{"formula": "MgO", "sg": "P3m1", "lab value": "MgO (Fm-3m): band gap 7.8 eV", "xc": "r2SCANh", "theoretical electronic band gap [eV]": 5.09}
{"formula": "Be1 P1 Rb1", "sg": "P6_3/mmc", "case": "on the lattice of KBeP", "xc": "r2SCAN meta-GGA", "theoretical electronic band gap [eV]": 1.21}
{"formula": "Ag1 Cu1 Sn8", "sg": "C222", "xc": "HSE06 hybrid DFT", "theoretical electronic band gap [eV]": 0.00}
{"formula": "MgY2S3", "sg": "P-3m1", "xc": "HSE06 hybrid DFT", "theoretical electronic band gap [eV]": 0.00}
{"formula": "Ba2 Ge1 Se4", "sg": "Ama2", "case": "-2.4% biaxial strain in the (001) plane, other dimensions held", "xc": "OFR2", "theoretical electronic band gap [eV]": 1.92}
{"formula": "Ge1 Ni2 Sb1 Y1", "sg": "Fmm2", "xc": "DFT (PBEsol)", "theoretical electronic band gap [eV]": 0.00}
{"formula": "Ac1 N4 P1 Zn2", "sg": "I-42m", "xc": "HSE06 hybrid DFT", "theoretical electronic band gap [eV]": 2.70}
{"formula": "InAl3P2Sb2", "sg": "Cm", "case": "-2% biaxial strain in the (001) plane", "xc": "evGW@r2SCAN", "theoretical electronic band gap [eV]": 1.44}
{"formula": "Ga5PSb4", "sg": "R3m", "case": "on the lattice of In5PSb4", "xc": "DFT-LDA", "theoretical electronic band gap [eV]": 0.00}
{"formula": "Al1 In3 Ti6 Zn2", "sg": "I4mm", "xc": "DFT (PBEsol)", "theoretical electronic band gap [eV]": 0.00}
{"formula": "Al1 Ga1 S2 Se1", "sg": "Cm", "case": "+0.5% biaxial strain in the (100) plane", "xc": "HSE06 hybrid DFT", "theoretical electronic band gap [eV]": 2.93}
{"formula": "Ag4 Ca1 P2", "sg": "Cmmm", "case": "at 10 GPa", "xc": "HISS", "theoretical electronic band gap [eV]": 0.00}
{"formula": "Cd2 In2 S8 Zn3", "sg": "F222", "xc": "PBEsol+U", "theoretical electronic band gap [eV]": 1.24}
{"formula": "YNbO4 (yttrium niobate)", "sg": "P2/c", "case": "+2.4% uniaxial strain along [100]", "lab value": "unstrained YNbO4 (C2/c): band gap 4.1 eV", "xc": "HSE06 hybrid DFT", "theoretical electronic band gap [eV]": 5.02}
{"formula": "Te2P2S", "sg": "R-3m", "case": "on the lattice of Te2As2S", "xc": "r2SCAN+D4", "theoretical electronic band gap [eV]": 0.33}
{"formula": "Au1 Ca2 Sb1", "sg": "I4/mmm", "xc": "r2SCAN meta-GGA", "theoretical electronic band gap [eV]": 0.51}